| compound | symmetry | case | theory | remark | result | experimental value |
|---|---|---|---|---|---|---|
| CO2 (carbon dioxide) | R-3m | at 0.5 GPa | mTASK | - | photon energy at which the absorption coefficient reaches 10 μm⁻¹ 10.26 eV; reflectivity R(λ = 589 nm) 3.010 %; refractive index n (λ = 589 nm) 1.420; extinction coefficient k at 589 nm 0.000; refractive index n (λ = 193 nm) 1.523; extinction coefficient k at 193 nm 0.000 | CO2 (cubic) at ambient pressure: refractive index = 1.4 (at 589 nm, solid CO2) |
| Au3Mg4 | I4/mmm | +1.2% biaxial strain in the (110) plane | PET-OMat-S (machine-learned potential) | - | energy relative to the unstrained structure 2.235 meV per atom; average in-plane normal stress (+ tensile, − compressive) 1.535 GPa | - |
| Y3O4At | P4/mmm | - | PET-MAD-S 1.6 (machine-learned potential) | - | bulk modulus B 70 GPa | - |
| Nb5Cu3 | P4/mmm | - | r²SCAN | - | computed bandgap energy 0.0 eV | - |
| Zn2Ti2SnO8 | C2/m | - | HSE | - | computed bandgap energy 4.0 eV | - |
| NbAlN | P4/nmm | - | HSE | doubtful: the cell is unstable against strain in DFT | bulk modulus B 158 GPa | - |
| 4H-zinc sulfide | - | +1% biaxial strain in the (11-20) plane, other dimensions held | Stillinger-Weber (force field) | - | energy relative to the unstrained structure 1.963 meV per atom; average in-plane normal stress (+ tensile, − compressive) 1.541 GPa | - |
| RuPtAl2 | P4/mmm | P4/mmm order with 67% unlike pairs | GGA-PBEsol | - | N(E) within ~0.4 eV of E_F 0.200 states/eV per atom | - |
| MgSc4Co5 | P4/mmm | on the lattice of MgV4Co5 | optB88-vdW | - | computed bandgap energy 0.0 eV | - |
| ZrNbGa | I4/mmm | +3% uniaxial strain along [110] | mBEEF | - | computed bandgap energy 0.0 eV | - |
| ScSeF | Pmmn | - | DSH | - | computed bandgap energy 2.5 eV | - |
| In5PAs3Sb | Imm2 | - | r²SCAN | - | ΔH_f -0.3 eV/atom | - |
| C4H5N3O5 | P-1 | +1.5% biaxial strain in the (001) plane, other dimensions held | HSE06+D3 | - | computed E_g (direct) 3.837 eV | - |
| Ta3W2 | I4/mmm | - | PET-MAD-S 1.6 (machine-learned potential) | - | ΔH_f -0.1 eV/atom | - |
| C26H10N4 | P-1 | at 2 GPa | r²SCAN+rVV10 | - | V/N 10 A^3/atom | C26H10N4 (P-1) at ambient pressure: volume = 12.45 Å³/atom (100 K, diffraction) |
| NiCo2HfO6 | R3 | +2.4% biaxial strain in the (0001) plane | MACE-MPA-0 (machine-learned potential) | - | V/N 11 A^3/atom | - |